Simulation summary

crystal & symmetry & case & experimental value & theory & remark & result \\
\hline
rhombohedral In4GaAs3Sb2 & R3m, #160 & +1% equibiaxial strain in (11-20) & - & r2SCAN meta-GGA & - & c 54.49 angstrom; mass density 5.449 g/cm3; mean distance to the closest neighbouring atom 2.664 angstrom; shortest In–X distance (X in the first shell) 2.647 angstrom; longest In–neighbour distance in the first coordination sphere 2.849 angstrom; ε_⊥ (normal to the (11-20) plane) -0.781 % \\
MgLu2Ag & Fm-3m & - & - & r2SCAN meta-GGA & - & formation enthalpy -0.1 eV per atom \\
Pt6SiGe3 & C2/m & +0.8% uniaxial strain along [100] & - & r2SCAN meta-GGA & without LO-TO splitting & maximum zone-center phonon frequency (no LO-TO splitting) 274 cm-1 \\
rhombohedral RhAl3S6 & R-3, #148 & under uniaxial strain of +0.8% in the [0001] direction & - & r2SCAN meta-GGA & - & average strain perpendicular to the loading direction -0.173 % \\
orthorhombic Y3Sc2InN6 & Cmmm, #65 & - & - & SG4 & - & electron effective mass m* 0.23 m0 \\
orthorhombic TiTa2NbC4 & Pmm2, #25 & - & - & r2SCAN meta-GGA & - & theoretical E_gap 0.0 eV \\
YHf2N3 & P-3m1 & - & - & PET-OMat-S (machine-learned potential) & - & atomic volume 12 A^3/atom \\
Zr3SSe5 & P3m1 & at 4 GPa & - & GFN1-xTB (tight binding) & doubtful: it relaxed to a cell whose proportions differ from the given one's by over 8% & theoretical E_gap 0.0 eV \\
NiAs-type TiS & - & under uniaxial strain of -1.2% in the [1-100] direction & unstrained TiS (P63/mmc): volume 15.18 Å³/atom (diffraction) & DFT (PBEsol) & - & atomic volume 14 A^3/atom \\
rhombohedral Cd2Mg3STe4 & R3m, #160 & - & - & AM05 & - & formation enthalpy -0.6 eV per atom \\
tetragonal Ti4ZrN4 & I4/m, #87 & -3% equibiaxial strain in (001) & - & MACE-MPA-0 (machine-learned potential) & - & wavenumber of the lowest-lying optical phonon at the Brillouin zone centre (negative if imaginary) 162.3 cm-1 \\
rhombohedral InGa3P2As2 & R3m, #160 & shear strain of +1.12% between the [0001] and [1-100] directions & - & DFT (PBEsol) & - & ΔE vs. the undeformed cell 0.319 meV atom⁻¹; shear stress σ_s 0.404 GPa \\
Be2CdSSe2 & Cmc21 & - & - & GW (G0W0@r2SCAN) & - & theoretical min. direct gap 4.008 eV \\
rhombohedral Ga3B2P3Sb2 & R3m, #160 & +0.5% equibiaxial strain in (0001) & - & DFT (PBEsol) & - & atomic volume 19 A^3/atom \\
tetragonal Rb2Ca2SbBi & P4mm, #99 & - & - & PBEsol+D3(BJ) & doubtful & m_h* (harmonic average over directions) 2.989 m0 \\
hexagonal CaAlPO & P6_3mc, #186 & - & - & PET-MAD-S 1.6+D3(BJ) (machine-learned potential) & - & elastic tensor component C44 51.99 GPa; Poisson's ratio (Voigt–Reuss–Hill average) 0.253; aggregate compressional wave velocity V_P 7.442 km s⁻¹; transverse elastic wave velocity in the polycrystal 4.279 km s⁻¹; elastic Debye temperature θ_D 547.9 K \\
trigonal Nb2TeSe3 & P3m1, #156 & - & - & rVV10 & - & elastic tensor component C33 50.98 GPa; elastic tensor component C44 12.83 GPa; Poisson's ratio (Voigt–Reuss–Hill average) 0.265 \\
TaNbW2B2 & Pm & - & - & HSE06 hybrid DFT & - & theoretical E_gap 0.0 eV \\
Nb4CN2 & I-4m2 & - & - & r2SCAN+D3(BJ)-ATM+SOC & - & atomic volume 12 A^3/atom \\
cubic Mg2HgGe & Fm-3m, #225 & - & - & r2SCAN meta-GGA & - & modulus of rigidity (Hill average) 21.24 GPa; Hill Young's modulus E_H 57.05 GPa; elastic tensor component C11 92.27 GPa; elastic tensor component C12 44.89 GPa; elastic tensor component C44 19.74 GPa; Poisson's ratio (Voigt–Reuss–Hill average) 0.343 \\
hexagonal Au3Ag2In & P-6m2, #187 & shear strain of +2.25% between the [11-20] and [0001] directions & - & r2SCAN meta-GGA & without LO-TO splitting & maximum zone-center phonon frequency (no LO-TO splitting) 159 cm-1 \\
PbO & I4/m & +1.2% shear strain between [100] and [001] & unstrained PbO (tetragonal, P4/nmm): band gap 1.9 eV (indirect) & HSE06 hybrid DFT & doubtful: the k-points may have missed a band edge, or a crossing of bands & theoretical E_gap 2.1 eV \\
hexagonal Ti6BSb2 & P-62m, #189 & - & - & r2SCAN meta-GGA & doubtful & phonon resistivity ρ_ph perpendicular to c at T = 300 K 176.1 micro-ohm cm; phonon resistivity ρ_ph parallel to c at T = 300 K 31.90 micro-ohm cm; electron-phonon coupling parameter 0.198; electron mean free path (EMFP) at 300 K 6.706 nm \\
rhombohedral Si5GeSn4 & R3m, #160 & P = 2 GPa & - & HSE06 hybrid DFT & - & atomic volume 25 A^3/atom \\